{"formula": "Au2Ga", "sg": "I4/mmm", "xc": "GGA-PBEsol", "second-order elastic constant C13 [GPa]": 130.0, "second-order elastic constant C33 [GPa]": 172.7, "second-order elastic constant C44 [GPa]": 16.10, "polycrystalline Poisson's ratio ν (Hill average)": 0.466}
{"formula": "B₂V", "sg": "P6/mmm", "case": "in the unit cell of TaB₂", "xc": "GGA-PBE", "second-order elastic constant C13 [GPa]": 38.65, "second-order elastic constant C33 [GPa]": 212.8, "second-order elastic constant C44 [GPa]": 106.2, "polycrystalline Poisson's ratio ν (Hill average)": 0.124, "longitudinal acoustic velocity (polycrystalline average) [km s⁻¹]": 8.636, "transverse elastic wave velocity in the polycrystal [km s⁻¹]": 5.659}
{"formula": "Al₆NP₅", "sg": "P31m", "xc": "GGA-PBE", "second-order elastic constant C13 [GPa]": 42.98, "second-order elastic constant C33 [GPa]": 188.9, "second-order elastic constant C44 [GPa]": 41.32, "polycrystalline Poisson's ratio ν (Hill average)": 0.264, "estimated Vickers hardness (empirical correlation) [GPa]": 7.596, "longitudinal acoustic velocity (polycrystalline average) [km s⁻¹]": 8.056}
{"formula": "In₄O₇V₂", "sg": "P-3m1", "xc": "GGA-PBE", "second-order elastic constant C13 [GPa]": 14.75, "second-order elastic constant C33 [GPa]": 51.38, "second-order elastic constant C44 [GPa]": 6.72, "polycrystalline Poisson's ratio ν (Hill average)": 0.370, "longitudinal acoustic velocity (polycrystalline average) [km s⁻¹]": 3.051, "transverse elastic wave velocity in the polycrystal [km s⁻¹]": 1.387}
{"formula": "In₃N₄Sc", "sg": "P3m1", "case": "in the unit cell of In₃AlN₄", "xc": "GGA-PBEsol", "second-order elastic constant C13 [GPa]": 139.7, "second-order elastic constant C33 [GPa]": 251.2, "second-order elastic constant C44 [GPa]": 38.36, "polycrystalline Poisson's ratio ν (Hill average)": 0.384, "longitudinal acoustic velocity (polycrystalline average) [km s⁻¹]": 6.116, "transverse elastic wave velocity in the polycrystal [km s⁻¹]": 2.650}
{"formula": "GaIn₃S₂Se₂", "sg": "P3m1", "xc": "PBE+D3(BJ)", "second-order elastic constant C13 [GPa]": 11.82, "second-order elastic constant C33 [GPa]": 37.57, "second-order elastic constant C44 [GPa]": 9.09, "polycrystalline Poisson's ratio ν (Hill average)": 0.266}
{"formula": "CaMg₂Sb₂", "sg": "P-3m1", "case": "in the unit cell of CaMg₂Bi₂", "measured": "unstrained CaMg2Sb2 (P-3m1): longitudinal speed of sound 4.33 km/s (polycrystal), transverse speed of sound 2.716 km/s (polycrystal)", "xc": "GGA-PBE", "second-order elastic constant C13 [GPa]": 13.72, "second-order elastic constant C33 [GPa]": 55.62, "second-order elastic constant C44 [GPa]": 21.39, "polycrystalline Poisson's ratio ν (Hill average)": 0.207, "longitudinal acoustic velocity (polycrystalline average) [km s⁻¹]": 4.104, "transverse elastic wave velocity in the polycrystal [km s⁻¹]": 2.494}
{"formula": "Be₃S₃SeZn", "sg": "R3m", "xc": "r²SCAN", "second-order elastic constant C13 [GPa]": 41.44, "second-order elastic constant C33 [GPa]": 193.4, "second-order elastic constant C44 [GPa]": 46.42, "polycrystalline Poisson's ratio ν (Hill average)": 0.244, "longitudinal acoustic velocity (polycrystalline average) [km s⁻¹]": 6.790, "transverse elastic wave velocity in the polycrystal [km s⁻¹]": 3.950}
{"formula": "BaPPb", "sg": "P-6m2", "xc": "GGA-PBEsol", "second-order elastic constant C13 [GPa]": 21.40, "second-order elastic constant C33 [GPa]": 44.97, "second-order elastic constant C44 [GPa]": 21.21, "polycrystalline Poisson's ratio ν (Hill average)": 0.393}
{"formula": "Be₂Cd₂Se₃Te", "sg": "P3m1", "xc": "GGA-PBEsol", "second-order elastic constant C13 [GPa]": 37.55, "second-order elastic constant C33 [GPa]": 131.6, "second-order elastic constant C44 [GPa]": 17.33, "polycrystalline Poisson's ratio ν (Hill average)": 0.328, "longitudinal acoustic velocity (polycrystalline average) [km s⁻¹]": 4.024, "transverse elastic wave velocity in the polycrystal [km s⁻¹]": 2.037}
{"formula": "CaCuO2", "sg": "P4/mmm", "xc": "r²SCAN", "second-order elastic constant C13 [GPa]": 34.24, "second-order elastic constant C33 [GPa]": 199.4, "second-order elastic constant C44 [GPa]": 40.50, "polycrystalline Poisson's ratio ν (Hill average)": 0.271, "longitudinal acoustic velocity (polycrystalline average) [km s⁻¹]": 6.980, "transverse elastic wave velocity in the polycrystal [km s⁻¹]": 3.915}
{"formula": "YAlN2", "sg": "P4/mmm", "xc": "r²SCAN", "second-order elastic constant C13 [GPa]": 107.7, "second-order elastic constant C33 [GPa]": 363.9, "second-order elastic constant C44 [GPa]": 159.4}